Within r²SCAN+U, MgNiO2 (space group Fd-3m, no. 227) is found to have a volume of 9.2 Å3/atom.
LiFeScS3 (space group P6322) was studied in r²SCAN+rVV10, where its volume equals 16.8 Å3/atom.
Within r²SCAN+U, Sr3BiFe4O12 (space group Pmm2, no. 25) is found to have a volume of 11.7 Å3/atom.
Experiment gives ZrSnF6 (P2/c) a volume of 13.83 Å³/atom (295 K, diffraction). ZrSnF6 (space group Fm-3m, no. 225) was studied in r²SCAN+rVV10, where its volume equals 21.3 Å3/atom.
Within GGA-PBE, CeTa2B6 (space group Immm) is found to have a volume of 11.1 Å3/atom.
Mn3SBr2Cl3 (space group P1, no. 1) was studied in r²SCAN+rVV10, where its volume equals 23.1 Å3/atom.
LiSr2IrO6 (space group I4/m, no. 87) was studied in r²SCAN, where its volume equals 12.1 Å3/atom.
KNiBr3 (space group P63/mmc) was studied in r²SCAN+rVV10, where its volume equals 27.4 Å3/atom.
When CrNbN (P4/nmm) is measured, the volume is 11.36 Å³/atom (diffraction). Within r²SCAN, Z-phase CrNbN (no spin) is found to have a volume of 11.1 Å3/atom.
NbOsSi (space group Pnma) was studied in GGA-PBE, where its volume equals 15.1 Å3/atom.
Experimentally, LiMnPO4 (Pnma) has a volume of 10.81 Å³/atom (diffraction). olivine LiMnPO4 was studied in r²SCAN, where its volume equals 10.7 Å3/atom.
Within r²SCAN, Sr3Y2Si3O12 (space group Ia-3d, no. 230) is found to have a volume of 13.3 Å3/atom.
Within r²SCAN, NaTiNSe (space group Pmmn) is found to have a volume of 16.3 Å3/atom.
NaMg2MnTe4 (space group Pmn21, no. 31) was studied in GGA-PBE, where its volume equals 35.2 Å3/atom.
Within GGA-PBE, K2BiIO6 (space group Fm-3m, no. 225) is found to have a volume of 15.3 Å3/atom.
Experiment gives CsDyZnSe3 (Cmcm) a volume of 29.59 Å³/atom (153 K, diffraction). CsDyZnSe3 (space group Cmcm, no. 63) was studied in r²SCAN, where its volume equals 30.5 Å3/atom.